Simulation summary

K2PdS2 (Immm) was studied in PET-OMAD-S (machine-learned potential), where its mean lattice thermal conductivity at 300 K equals 3.010 W/(m K) and its mean lattice thermal conductivity at 300 K with a single isotope of each element equals 3.056 W/(m K).
Within PBEsol, ZrTaNbRu3 (No. 99) is found to have a lowest optical phonon at the zone centre (negative if imaginary) of 71.79 cm⁻¹.
Within TASK, LaBiAl2O6 (No. 44) is found to have a theoretical band gap of 4.77 eV.
Mg2Cd2HgTe5 (No. 160) (at 4.5 GPa) was studied in r2SCAN, where its lowest optical phonon at the zone centre (negative if imaginary) equals 13.19 cm⁻¹.
WMoS3Se (No. 156) (at 4 GPa) was studied in vdW-DF3-opt1, where its volume equals 17.2 Å³ per atom.
Within PBEsol, Au2MgSiSe2Te2 (No. 5) (on the lattice of Au2CdSiSe2Te2) (remark: doubtful) is found to have a static dielectric constant of 15.6.
Within HSE06, Si4C3Ge (No. 25) (-1% biaxial strain in the (001) plane) (remark: doubtful) is found to have an energy relative to the unstrained cell of 2.563 meV/atom.
Within PET-OMAD-S (machine-learned potential), YVO4 (I41/amd) (+1.5% uniaxial strain along [001]) is found to have a volume of 13.2 Å³ per atom. When unstrained YVO4 (I41/amd) is measured, the volume is 13.28 Å³/atom (diffraction).
Rb3AuI2 (No. 139) was studied in HISS+SOC, where its volume equals 49.1 Å³ per atom.
MoFe2InN (P4/mmm) was studied in PBEsol+DMFT, where its largest lasting moment of a d shell in the paramagnet equals 1.738 μB and its largest instantaneous moment of a d shell equals 2.279 μB.
Zr3Cu4Ge2 (P-62m) was studied in PBEsol, where its density of states within about 0.2 eV of the Fermi level equals 0.363 states/eV per atom.
Mg3BiClI2 (Pm) was studied in B1WC, where its volume equals 36.2 Å³ per atom.